{"compound": "ordered Sn0.25Ge0.25Si0.5O2", "space_group": "Cmm2, #35", "system": "+0.8% biaxial strain in the (100) plane", "method": "rigid-ion Morse (force field)", "energy difference ΔE with respect to the unstrained lattice [meV/atom]": 1.924, "half-trace of the in-plane stress tensor (compression negative) [GPa]": 4.104}
{"compound": "hcp Li", "space_group": "P63/mmc", "method": "DFT-PBEsol", "density of states within about 0.2 eV of the Fermi energy [states/eV per atom]": 0.488, "average band velocity magnitude at EF [10⁵ m/s]": 7.674, "direction-averaged Drude plasma frequency [eV]": 6.589, "bare in-plane plasma frequency ωp,ab [eV]": 6.586, "ωp ∥ c [eV]": 6.595, "directionally averaged resistivity–mean free path product [10⁻¹⁶ Ω m²]": 9.425, "expt.": "Li (Im-3m): plasma energy = 6.4 eV (by fitting optical data), plasma energy = 6.4 eV (Drude fit to optical data)"}
{"compound": "ordered Cd0.5Zn0.5SnO3", "space_group": "R3, #146", "system": "R3 order with 100% unlike pairs", "method": "r²SCAN+rVV10", "relative energy vs. the R3 ordering with 46% heteroatomic pairs [meV/atom]": -1.384}
{"compound": "orthorhombic WP", "system": "at 6 GPa", "method": "DFT-PBE", "lattice parameter a [Å]": 5.696, "b-axis length [Å]": 3.229, "c [Å]": 6.228, "mass density [g cm⁻³]": 12.46, "average nearest-neighbor distance ⟨dNN⟩ [Å]": 2.461, "shortest W nearest-neighbour distance [Å]": 2.461, "expt.": "WP (MnP type, Pnma) at ambient pressure: density = 12.06 g/cm³ (direct density measurement); WP (Pnma): a = 5.732, b = 3.249, c = 6.225 Å (single crystal, 120 K, single-crystal XRD, on the paper's own axes)"}